MoAu₅ in Cmmm
functional: r²SCAN
remark: not the ground state; without LO-TO splitting
ω_max(Γ): 165 cm^-1

Sn₂TeSe₄S₂ in C2
functional: r²SCAN+rVV10
V/N: 26.0 Å3/atom

Au₄CuSn₃ in Pmm2
functional: r²SCAN
V/N: 21.4 Å3/atom

ZrVP in I4/mmm
functional: HSE06
theoretical band-gap energy: 0.00 eV

LiAgGa₂S₄ in I4̄
functional: PBEsol
static relative permittivity: 8.8

Pt2Si in Immm
functional: r²SCAN
enthalpy of formation: -0.45 eV/atom
experiment: Pt2Si (I4/mmm): formation enthalpy = -190 kJ/mol (298.15 K, calorimetry)

wurtzite zinc oxide, uniaxial strain ε = -0.5% along [11̄00]
functional: PBEsol
theoretical band-gap energy: 0.69 eV
experiment: unstrained ZnO (P63mc): band gap = 3.2 eV (300 K)

WRuIrRh in F222
functional: r²SCAN
length of lattice vector a: 5.426 Å
unit-cell parameter b: 5.421 Å
c-axis length: 7.733 Å
mass per unit volume: 16.94 g cm⁻³
mean NN distance: 2.710 Å
average nearest-neighbor distance around Ru (CN = 12): 2.719 Å

Sr₂CdBr₆ in P3̄1m, under an applied pressure of 1.5 GPa
functional: HSE06+BSE
BSE refractive index at 589 nm: 2.006

Hf₂TiSiC₄ in P3m1, under an applied pressure of 2 GPa
functional: HSE06
(V − V0)/V0: -1.145 %

B₇NSb₆ in R3
functional: TASK
CBM effective mass: 0.33 m0

Sn₃S₄Se₂ in P3m1
functional: HSE06+D3(BJ)
theoretical smallest valence-to-conduction band gap at the same k-point: 2.059 eV